DFT results

Rb$_{4}$Au$_{3}$Br (space group P4/mmm, No. 123)
functional: PBEsol, with HSE06's band energies
percentage of hole resistivity due to acoustic phonon scattering (rounded to the nearest 5%): 0.00 %
hole momentum relaxation time: 12 fs
hole mobility parallel to the c axis of a uniaxial crystal: 49 cm²/Vs
hole mobility μ$_{h}$ along the most favorable axis, calculated with full matrix elements: 87 cm²/Vs
absolute value of the Seebeck coefficient S at p = 10¹⁸ cm⁻³ (p-type, same model): 330 μV K⁻¹
hole DOS effective mass from the HSE06 band structure: 0.27 m_0

In$_{5}$Ta$_{5}$O$_{4}$(CN$_{2}$)F$_{20}$ (space group Cm, No. 8)
functional: DFT-HSE06
E$_{form}$: -2.63 eV/atom

Ir$_{4}$Pt (space group R$\bar{3}$m, No. 166)
functional: DFT-r2SCAN
net magnetization: 0.00 μ_B/atom

Ag$_{2}$CdSnTe$_{4}$ (space group I$\bar{4}$, No. 82)
functional: DFT-r2SCAN
density: 5.85 g/cm^3
E$_{hull}$ (compound itself excluded from the hull): -9 meV per atom
atomization energy per atom: 2.66 eV/atom

Ba$_{3}$Pd$_{2}$ (space group P$\bar{3}$m1, No. 164)
functional: DFT-r2SCAN
hyperbolic bandwidth: 0.00 eV
C*: 3
L* colour parameter: 67
a* value: 1
b* (yellowness/blueness): -3
lowest plasma energy E$_{p}$ over electric-field directions: 2.22 eV

CaV$_{2}$W$_{4}$S$_{12}$ (space group P$\bar{3}$1m, No. 162)
functional: DFT-HSE06
calculated minimum direct energy gap: 1.26 eV
calculated energy gap including spin-orbit interaction: 1.24 eV

Ni$_{8}$Pt (space group I4/mmm, No. 139), (301) facet
functional: DFT-r2SCAN
γ$_{surf}$: 1.99 J/m^2

PbCO$_{3}$ (space group R3m, No. 160)
functional: rev-vdW-DF2
calculated E$_{gap}$: 3.26 eV
experimental value: PbCO3 (Pnma): band gap = 4.4 eV

LiTaO$_{3}$ (space group Pnna, No. 52)
functional: DFT-r2SCAN
mean atomic volume: 11.1 Å³ per atom
experimental value: LiTaO3 (R3c): volume = 10.56 Å³/atom (diffraction)

Ga$_{5}$Sb$_{4}$P (space group I$\bar{4}$, No. 82)
functional: DFT-r2SCAN
mean atomic volume: 26.9 Å³ per atom

rhombohedral CaNbN2 (space group R-3m)
functional: DFT-r2SCAN
E$_{form}$: -1.38 eV/atom

BaMg$_{2}$Ag$_{4}$ (space group I4/mmm, No. 139)
functional: DFT-r2SCAN
calculated E$_{gap}$: 0.00 eV

Ti$_{8}$O$_{5}$N$_{3}$F$_{8}$ (space group Pmmm, No. 47)
functional: DFT-r2SCAN
E$_{form}$: -3.12 eV/atom

Zr2ReCN (space group P4/nmm)
functional: DFT-r2SCAN
net magnetization: 0.00 μ_B/atom

Rh$_{2}$PdSi (space group Pnma, No. 62)
functional: DFT-r2SCAN
modulus of rigidity (G): 72 GPa
Young's modulus E: 195 GPa

Ac$_{2}$Te$_{3}$S$_{2}$ (space group Cmcm, No. 63), wavelength: 633, thickness: 10
functional: DFT-r2SCAN
lowest plasma energy E$_{p}$ over electric-field directions: 0.01 eV
second-highest principal plasma energy divided by the highest: 0.99
reflectance R at λ = 633 nm: 67 %
−ε$_{1}$/ε$_{2}$ at 633 nm: 2.24
L* colour parameter: 83
a* value: -6

LiLuTi$_{2}$O$_{6}$ (space group R3, No. 146)
functional: r2SCAN with the gap of HSE06, with independent particles
largest principal refractive index in the long-wavelength limit: 2.13
E$_{0}$ (Wemple-DiDomenico model): 8.4 eV

Li5SrMgBi2Sb (space group R3m), temperature: 600, bands: hse06, carriers: electrons, doping: 19
functional: perturbation theory (r2SCAN)
high-frequency dielectric constant used as input to AMSET: 10.3

tetragonal Ag2CuTaTe4 (space group P-42m)
functional: DFT-r2SCAN
mean atomic volume: 30.9 Å³ per atom

D03 Fe3Co (space group Fm-3m)
functional: DFT-r2SCAN
E$_{form}$: -0.12 eV/atom

GeTe (space group R$\bar{3}$m, No. 166)
functional: r2SCAN+rVV10
E$_{form}$: -0.07 eV/atom
experimental value: GeTe (R3m): formation enthalpy = -7.8 kcal/mol (298 K)

BaHg$_{2}$As$_{2}$ (space group Pnma, No. 62)
functional: DFT-r2SCAN
mean atomic volume: 27.5 Å³ per atom

NiCuP$_{4}$ (space group P2/m, No. 10)
functional: DFT-r2SCAN
E$_{form}$: -0.16 eV/atom

Y$_{2}$Ti$_{2}$O$_{5}$S$_{2}$ (space group I4/mmm, No. 139)
functional: r2SCAN+rVV10
modulus of rigidity (G): 68 GPa
Young's modulus E: 178 GPa

GaAlTiO$_{5}$ (space group Amm2, No. 38)
functional: DFT-r2SCAN
high-frequency dielectric constant ε$_{∞}$: 4.12
lowest Γ-point optical vibrational wavenumber: 125 cm⁻¹
wavenumber of the highest vibrational mode at the Brillouin zone center with TO–LO splitting: 912 cm⁻¹
lowest polar transverse optical phonon frequency ω$_{TO}$: 125 cm⁻¹
birefringence Δn at zero frequency: 2.63

TiRe2O6 (space group P-31m)
functional: DFT-r2SCAN
mean atomic volume: 10.3 Å³ per atom

LiSn$_{2}$S$_{4}$ (space group Fd$\bar{3}$m, No. 227), element: Sn
functional: DFT-r2SCAN
average screening contribution to the Sn 3d5/2 shift: -0.29 eV

triclinic CoV$_{2}$O$_{6}$
functional: r2SCAN+U
density: 4.28 g/cm^3
E$_{hull}$ (compound itself excluded from the hull): -2 meV per atom

PdScTe (space group F$\bar{4}$3m, No. 216), start: r²SCAN
functional: G₀W₀@r2SCAN
G0W0 electron lifetime at 2 eV: 1.1 fs
G0W0 electron inelastic mean free path at 2 eV: 0.5 nm
τ$_{h}$ at 2 eV (G₀W₀): 9.8 fs
hot-hole inelastic mean free path λ$_{h}$ at 2 eV from one-shot GW: 5.0 nm
G0W0 electron inelastic mean free path at 5 eV: 0.5 nm

CuBe2BS4 (space group Pnma)
functional: r2SCAN+rVV10
mean atomic volume: 14.6 Å³ per atom

BaNd2MnO5 (space group I4/mcm), temperature: 300
functional: Boltzmann equation in the hybrid HSE06
mode-averaged phonon linewidth normalized by frequency at 300 K with the HSE06 hybrid functional: 5.6 %
fractional contribution of the wave-like channel to κ$_{ph}$ at T = 300 K (BTE, HSE06 force constants): 29.04 %

Mg$_{2}$PtSi (space group P6$_{3}$/mmc, No. 194)
functional: HSE06+D3
net magnetization: 0.00 μ_B/atom